{"formula": "X2 phase Y₂SiO₅", "xc": "DFT (r2SCAN)", "volume [Å³ per atom]": 13.4, "measured": "volume 13.32 Å³/atom (diffraction)"}
{"formula": "monoclinic Cu₂Cd₃Ca₂", "sg": "C2/m", "xc": "DFT (r2SCAN)", "volume [Å³ per atom]": 21.7}
{"formula": "monoclinic SbO₂IF₈", "sg": "P2₁/c", "xc": "DFT-LDA", "volume [Å³ per atom]": 11.9, "measured": "volume 14.60 Å³/atom (diffraction)"}
{"formula": "MgY2", "sg": "I4/mmm", "case": "+1.5% biaxial strain in the (100) plane", "xc": "hybrid DFT (HSE06)", "volume [Å³ per atom]": 30.4}
{"formula": "trigonal SnZr₂S₂Se₄", "sg": "P3m1", "xc": "rVV10", "volume [Å³ per atom]": 25.5}
{"formula": "WCo7", "sg": "Fm-3m", "xc": "DFT (r2SCAN)", "volume [Å³ per atom]": 11.1}
{"formula": "Pd8SbP2", "sg": "C2/m", "case": "+0.75% biaxial strain in the (100) plane", "xc": "PET-MAD-S 1.6 (machine-learned potential)", "volume [Å³ per atom]": 15.5}
{"formula": "orthorhombic Ga₂GeO₅", "sg": "Pnnm", "case": "pressure: 20 GPa", "xc": "PET-OMAD-S (machine-learned potential)", "volume [Å³ per atom]": 10.9}
{"formula": "triclinic C₇H₉NO₂S", "sg": "P1", "case": "pressure: 2 GPa", "xc": "r²SCAN+rVV10", "volume [Å³ per atom]": 8.5, "measured": "C7H9NO2S (P1) at ambient pressure: volume 10.14 Å³/atom (295 K, diffraction)"}
{"formula": "tetragonal ZnSnPb₂Te₄", "sg": "P4/mmm", "xc": "PET-MAD-S 1.6 (machine-learned potential)", "volume [Å³ per atom]": 31.9}
{"formula": "orthorhombic CoC₄N₂H₄Br₂", "sg": "Cmmm", "xc": "rVV10", "volume [Å³ per atom]": 12.1}
{"formula": "orthorhombic V₅Hf", "sg": "Cmmm", "xc": "HSE12s", "volume [Å³ per atom]": 14.6}